Computed values

## cubic perovskite BaNbO3 [No. 221], under 5 GPa pressure
PBEsol+DMFT results
calculated band gap: 0.00 eV

## PtS [P42/mmc], -1.5% uniaxial strain along [100], other dimensions held
DFT-HSE06 results
mean distance to the nearest neighbour: 2.305 Å
shortest distance from Pt to its first shell of neighbours: 2.303 Å
longest distance from Pt to its first shell of neighbours: 2.311 Å

## GaAl2PBi2 [No. 44], same cell size and shape as GaAl2PSb2
DFT-PBEsol results
mean distance to the nearest neighbour: 2.450 Å
mean distance from the Bi site to its 4 nearest neighbours: 2.669 Å

## MnTiF6 [No. 225], under uniaxial strain of +2% in the [111] direction
LAK results
magnetic moment: 0.62 μB/atom

## Mo2Co3Ag [No. 187]
EAM (force field) results
remark: without LO-TO splitting
highest zone-center phonon: 255 cm-1

## Li2O [No. 136], (110) plane strained biaxially by -3.6%, remaining dimensions unchanged
DFT-r2SCAN results
lowest optical phonon at the zone centre (negative if imaginary): 107.9 cm⁻¹
mean electronic relative permittivity: 2.812
long-wavelength refractive index (mean over directions): 1.677
measured: unstrained Li2O (Fm-3m): electronic permittivity = 2.68 (infrared reflectivity), refractive index = 1.644 (at 589.3 nm, 293 K)

## Y4SnGe3 [No. 8]
MACE-MPA-0 (machine-learned potential) results
transverse speed of sound in a polycrystal: 2.844 km/s
elastic Debye temperature: 324.3 K

## CoPdNi4 [F-43m]
PBEsol+DMFT results
largest lasting moment of a d shell in the paramagnet: 1.610 μB
largest instantaneous moment of a d shell: 1.869 μB